DFT results

Task: estimate the r2SCAN+U result for LaBiNi2O6 (space group Pc).
Answer: maximum on-site magnetic moment 1.65 μ_B, μ_0M_s 0.00 T and magnetic energy difference ΔE = E_other − EFM (lowest-energy other order) -63 meV per magnetic atom

Q: What does r2SCAN+U give for Cd2FeO4 (space group C2/c)?
A: The maximum on-site magnetic moment is 3.33 μ_B, the μ_0M_s is 0.00 T and the magnetic energy difference ΔE = E_other − EFM (lowest-energy other order) is -31.1 meV per magnetic atom.

Q: What does r²SCAN give for Ni3Se2S (space group P63/mmc)?
A: The maximum on-site magnetic moment is 1.19 μ_B and the μ_0M_s is 0.00 T.

Experimentally, YFeNi4 (alloy, P6/mmm) has a saturation moment per atom of 0.6667 μB (4 K, magnetometry up to 21 kOe).
Q: What does r²SCAN give for YFeNi4 (space group P-6m2)?
A: The maximum on-site magnetic moment is 2.96 μ_B, the μ_0M_s is 0.63 T, the unsigned degree of spin polarisation at EF is 54 % and the magnetic energy difference ΔE = E_other − EFM (lowest-energy other order) is 42 meV per magnetic atom.

Q: What does r²SCAN give for CuSnO3 (space group Cc)?
A: The maximum on-site magnetic moment is 0.65 μ_B, the μ_0M_s is 0.00 T and the magnetic energy difference ΔE = E_other − EFM (lowest-energy other order) is -9 meV per magnetic atom.

Task: estimate the r²SCAN result for Cu2MnAl-type Ti2MnAl.
Answer: maximum on-site magnetic moment 0.85 μ_B, μ_0M_s 0.01 T and unsigned degree of spin polarisation at EF 18 %

When MnBr2 (trigonal, P-3m1) is measured, the ordered moment is 5 μB (for Mn, 1.35 K).
Task: estimate the r2SCAN+U+rVV10 result for manganous bromide (space group I-42d).
Answer: maximum on-site magnetic moment 4.41 μ_B, μ_0M_s 0.00 T and magnetic energy difference ΔE = E_other − EFM (lowest-energy other order) -40 meV per magnetic atom

Q: What does r²SCAN give for Bi2TcO5 (space group C2/m)?
A: The maximum on-site magnetic moment is 1.20 μ_B, the μ_0M_s is 0.00 T and the magnetic energy difference ΔE = E_other − EFM (lowest-energy other order) is -199.4 meV per magnetic atom.

Task: estimate the r2SCAN+U result for Li3Ni2In3O8 (space group F222).
Answer: maximum on-site magnetic moment 1.69 μ_B, μ_0M_s 0.00 T and magnetic energy difference ΔE = E_other − EFM (lowest-energy other order) -35 meV per magnetic atom

Task: estimate the r2SCAN+U result for CrTiSiO5 (space group C2).
Answer: maximum on-site magnetic moment 2.45 μ_B, μ_0M_s 0.00 T and magnetic energy difference ΔE = E_other − EFM (lowest-energy other order) -44 meV per magnetic atom

When YFeAl (MgZn2 type, P63/mmc) is measured, the saturation moment per atom is 0.033 μB.
Task: estimate the r²SCAN result for YFeAl (space group R-3m).
Answer: maximum on-site magnetic moment 2.64 μ_B, μ_0M_s 0.00 T, unsigned degree of spin polarisation at EF 0.0 % and magnetic energy difference ΔE = E_other − EFM (lowest-energy other order) -37 meV per magnetic atom

Task: estimate the r2SCAN+rVV10 result for Tb3TiBi5 (space group Pbcm) (remark: 4f moments left out; the magnetic order is undecided).
Answer: maximum on-site magnetic moment 0.80 μ_B, μ_0M_s 0.05 T, unsigned degree of spin polarisation at EF 21 % and magnetic energy difference ΔE = E_other − EFM (lowest-energy other order) 0.0 meV per magnetic atom

Q: What does r2SCAN+U give for Li3Ni2RuO6 (space group C2)?
A: The maximum on-site magnetic moment is 1.70 μ_B, the μ_0M_s is 0.00 T and the magnetic energy difference ΔE = E_other − EFM (lowest-energy other order) is -4.2 meV per magnetic atom.

Task: estimate the r2SCAN+U result for RbKMnFe4O9 (space group P-1).
Answer: maximum on-site magnetic moment 3.97 μ_B, μ_0M_s 0.16 T and magnetic energy difference ΔE = E_other − EFM (lowest-energy other order) -179 meV per magnetic atom

Task: estimate the r²SCAN result for Na(O2)2 (space group C2/m).
Answer: maximum on-site magnetic moment 0.42 μ_B, μ_0M_s 0.00 T and magnetic energy difference ΔE = E_other − EFM (lowest-energy other order) -19 meV per magnetic atom

Task: estimate the r²SCAN result for MnFeCo2B2 (space group Fmm2).
Answer: maximum on-site magnetic moment 2.72 μ_B, μ_0M_s 1.68 T, unsigned degree of spin polarisation at EF 37 % and magnetic energy difference ΔE = E_other − EFM (lowest-energy other order) 51 meV per magnetic atom

Q: What does r2SCAN+rVV10 give for KNi2P2 (space group P4/mmm)?
A: The maximum on-site magnetic moment is 0.54 μ_B, the μ_0M_s is 0.15 T, the unsigned degree of spin polarisation at EF is 9 % and the magnetic energy difference ΔE = E_other − EFM (lowest-energy other order) is 1 meV per magnetic atom.

In experiments on NiMnO3 (R-3), the ordered moment is 2.2 μB (for Mn, neutron diffraction). In experiments on NiMnO3 (ilmenite, R-3), the saturation magnetisation is 0.126 T (298 K).
Task: estimate the r2SCAN+U result for NiMnO3 (space group Cmmm).
Answer: maximum on-site magnetic moment 2.70 μ_B, μ_0M_s 0.49 T and magnetic energy difference ΔE = E_other − EFM (lowest-energy other order) -17 meV per magnetic atom

Task: estimate the r²SCAN result for GdFeNi4Si3 (space group P4/mmm).
Answer: maximum on-site magnetic moment 7.11 μ_B, μ_0M_s 1.09 T, unsigned degree of spin polarisation at EF 5 % and magnetic energy difference ΔE = E_other − EFM (lowest-energy other order) 26 meV per magnetic atom

Task: estimate the r²SCAN result for K3Cr2VO6 (space group C2/m) (remark: the magnetic order is undecided).
Answer: maximum on-site magnetic moment 2.44 μ_B, μ_0M_s 0.32 T and magnetic energy difference ΔE = E_other − EFM (lowest-energy other order) -18 meV per magnetic atom

In experiments on Mn3Ge (I4/mmm), the ordered moment is 3.4 μB (D0_22, for Mn, 298 K, composition Mn3.4Ge, site I) and the saturation magnetisation is 0.09 T (D0_22, 298 K).
Task: estimate the r²SCAN result for D022-Mn3Ge (space group I4/mmm).
Answer: maximum on-site magnetic moment 3.72 μ_B, μ_0M_s 0.60 T, unsigned degree of spin polarisation at EF 65 % and magnetic energy difference ΔE = E_other − EFM (lowest-energy other order) -139.9 meV per magnetic atom

Q: What does r²SCAN give for GdSc3(BO3)4 (space group R32)?
A: The maximum on-site magnetic moment is 6.90 μ_B, the μ_0M_s is 0.38 T and the magnetic energy difference ΔE = E_other − EFM (lowest-energy other order) is 0.0 meV per magnetic atom.

Task: estimate the r2SCAN+U result for NiFeO(AsO4) (space group P4122).
Answer: maximum on-site magnetic moment 4.01 μ_B, μ_0M_s 0.00 T and magnetic energy difference ΔE = E_other − EFM (lowest-energy other order) -50 meV per magnetic atom

Q: What does r²SCAN give for MoSiO4 (space group C2/m)?
A: The maximum on-site magnetic moment is 1.06 μ_B and the μ_0M_s is 0.00 T.